1. Mo8CrW [P-1]: PBEsol (remark: without LO-TO splitting) highest Γ-point phonon frequency 275 cm-1
2. CuGeSbTe [R3m]: PBEsol (remark: without LO-TO splitting) highest Γ-point phonon frequency 232 cm-1
3. 1T-HfTe<sub>2</sub> [P-3m1], under an applied pressure of 1.5 GPa: HSE06+D3(BJ) (remark: without LO-TO splitting) highest Γ-point phonon frequency 204 cm-1
4. monoclinic LiZrAsO<sub>5</sub> [C2/c]: SevenNet-0 (machine-learned potential) (remark: without LO-TO splitting) highest Γ-point phonon frequency 880 cm-1
5. tetragonal CeNI [P4/nmm]: vdW-DF2 (remark: without LO-TO splitting) highest Γ-point phonon frequency 491 cm-1
6. trigonal Pt<sub>3</sub>Cd<sub>2</sub>Cu [P-3m1]: PET-OMAD-S (machine-learned potential) (remark: without LO-TO splitting) highest Γ-point phonon frequency 235 cm-1
7. trigonal K<sub>2</sub>PbSnBi<sub>2</sub> [P3m1]: HSE06 (remark: without LO-TO splitting) highest Γ-point phonon frequency 150 cm-1
8. rhombohedral KSc<sub>2</sub>FeO<sub>6</sub> [R-3], constrained to the KLa<sub>2</sub>FeO<sub>6</sub> lattice: CHGNet 0.3.0+D3(BJ) (machine-learned potential) (remark: without LO-TO splitting) highest Γ-point phonon frequency 562 cm-1
9. tetragonal Na<sub>2</sub>TlNbO<sub>4</sub> [I-42m]: PBEsol (remark: without LO-TO splitting) highest Γ-point phonon frequency 794 cm-1
10. La3Y2LuSb3Bi3 [Cm]: r2SCAN (remark: without LO-TO splitting) highest Γ-point phonon frequency 159 cm-1
11. tetragonal LuMn<sub>2</sub>Si<sub>2</sub> [I4/mmm]: MACE-MPA-0 (machine-learned potential) (remark: without LO-TO splitting) highest Γ-point phonon frequency 367 cm-1
12. tetragonal SiO<sub>2</sub> [I4<sub>1</sub>/amd], constrained to the GeO<sub>2</sub> lattice: PET-OMat-S (machine-learned potential) (remark: without LO-TO splitting) highest Γ-point phonon frequency 717 cm-1 [lab value: unstrained SiO2 (P42/mnm): highest zone-centre phonon 966.2 cm⁻¹ (Raman)]
13. rhombohedral ordered SnS<sub>1.75</sub>Se<sub>0.25</sub> [R3m]: r2SCAN (remark: without LO-TO splitting) highest Γ-point phonon frequency 319 cm-1
14. cubic TeF<sub>6</sub> [Im-3m], under an applied pressure of 8 GPa: r2SCAN+D3(BJ) (remark: without LO-TO splitting) highest Γ-point phonon frequency 775 cm-1
15. rhombohedral Ga<sub>5</sub>Al<sub>2</sub>P<sub>4</sub>As<sub>3</sub> [R3m]: PET-OMAD-S (machine-learned potential) (remark: without LO-TO splitting) highest Γ-point phonon frequency 434 cm-1
16. Pb2O3 [P21/c], at 4 GPa: r2SCAN (remark: without LO-TO splitting) highest Γ-point phonon frequency 593 cm-1